DFT results

Task: estimate the r²SCAN0 result for alpha-molybdenum ditelluride (sheared by +2.25% between the [1-100] and [0001] axes).
Answer: computed band gap 1.92 eV
Experimentally, unstrained MoTe2 (2H, P63/mmc) has a band gap of 0.88 eV (300 K, infrared measurement at ambient conditions).

Task: estimate the MN15-L result for cubic Pd2ScSb in Fm-3m, #225.
Answer: computed band gap 0.00 eV

Q: What does DFT (LDA) give for La2Ni3 in Cmce?
A: The computed band gap is 0.00 eV.

Q: What does mTASK give for Au3Al in Immm?
A: The computed band gap is 0.00 eV.

Q: What does HLE17 give for orthorhombic SnSr3Te4 in Pmm2, #25 (+1% [001] uniaxial strain)?
A: The computed band gap is 1.39 eV.

Q: What does DFT-HSE06 give for triclinic Sr2Te3 in P-1, #2?
A: The computed band gap is 1.36 eV.

Q: What does HSE06+D3(BJ) give for Ge5S4Se6 in P3m1?
A: The computed band gap is 0.18 eV.

Q: What does PBE0 give for orthorhombic Na5RbAs2 in Immm, #71 (+1% biaxial strain parallel to (010))?
A: The computed band gap is 0.88 eV.

Task: estimate the DFT-HSE06 result for monoclinic ZrAl2BaO6 in P2_1/c, #14.
Answer: computed band gap 5.70 eV

Q: What does DFT-r2SCAN give for monoclinic InKCs2F4 in Cm, #8?
A: The computed band gap is 3.50 eV.

Q: What does vdW-DF3-opt1 give for trigonal InB2P2Sb in P3m1, #156 (at the lattice parameters of GaB2P2Sb)?
A: The computed band gap is 0.00 eV.

Task: estimate the HSE06+D3 result for C3H5ClN2O in P21/c.
Answer: computed band gap 5.79 eV

Task: estimate the GW (G₀W₀@HSE06) result for monoclinic KSbI4 in C2/m, #12 (-0.75% biaxial strain parallel to (100)) (remark: doubtful: the k-points may have missed a band edge, or a crossing of bands).
Answer: computed band gap 2.92 eV

Task: estimate the DFT-HSE06 result for monoclinic InAlAg2S2Te2 in C2, #5.
Answer: computed band gap 1.64 eV

Task: estimate the DFT-r2SCAN result for trigonal ReMoTiS6 in P3m1, #156 (P = 4 GPa).
Answer: computed band gap 0.00 eV

Task: estimate the HSE12s result for rhombohedral PtTi3S8 in R-3m, #166 (P = 1.5 GPa).
Answer: computed band gap 0.76 eV

Task: estimate the DFT-PBEsol result for cubic InNiPtMg in F-43m, #216 (P = 4 GPa).
Answer: computed band gap 0.00 eV

Task: estimate the DD-PBE0 result for rutile stannic oxide in P4_2/mnm, #136.
Answer: computed band gap 3.18 eV
When it is measured, the band gap is 3.5 eV (approximate).

Q: What does DD-r²SCANH give for triclinic GaYI2Cl2 in P-1, #2 ((001) biaxial strain, ε∥ = +2%, ε⊥ = 0)?
A: The computed band gap is 3.63 eV.

Q: What does DFT-HSE06 give for monoclinic Cu2SiSe3 in P2_1/c, #14 (remark: doubtful: the k-points may have missed a band edge, or a crossing of bands)?
A: The computed band gap is 1.99 eV.

Task: estimate the DFT-HSE06 result for Cu2NiSn in R3m (at 7.5 GPa).
Answer: computed band gap 0.00 eV

Q: What does DFT-PBEsol give for CoPtCuAl5 in P4mm?
A: The computed band gap is 0.00 eV.

Q: What does DFT-r2SCAN give for trigonal AlIn3Sc2N6 in P3m1, #156?
A: The computed band gap is 1.43 eV.

Task: estimate the DFT-HSE06 result for MgZn3S3Te in P3m1 (+2.25% shear strain between [0001] and [1-100]).
Answer: computed band gap 1.32 eV

Task: estimate the M06-SX result for monoclinic C5FeO5 in C2/c, #15 (P = 1.5 GPa).
Answer: computed band gap 5.16 eV

Task: estimate the mBJ result for tetragonal TcRb2CsO4 in I-4, #82.
Answer: computed band gap 1.63 eV

Q: What does DFT-r2SCAN give for monoclinic AgPAsN in C2, #5?
A: The computed band gap is 0.00 eV.

Task: estimate the DFT-HSE06 result for tetragonal MnK2Cl4Br2 in I4/mmm, #139 (+1.2% [001] uniaxial strain).
Answer: computed band gap 1.34 eV

Task: estimate the DFT-r2SCAN result for hexagonal Mn5Ge3.
Answer: computed band gap 0.00 eV
In experiments on it, the band gap is 0 eV (metallic, no gap).

Task: estimate the DFT-PBEsol result for tetragonal Hg3BeTe4 in I-42m, #121 (remark: doubtful: the gap is so narrow that the bands may be crossed or inverted).
Answer: computed band gap 0.09 eV

Q: What does GW (G₀W₀@r²SCAN) give for tetragonal cadmium metaborate in I4/m, #87 (-2.4% [001] uniaxial strain)?
A: The computed band gap is 4.91 eV.

Q: What does PBEsol+DMFT give for MoCo4Pt in F-43m (+2% biaxial strain in the (001) plane)?
A: The computed band gap is 0.00 eV.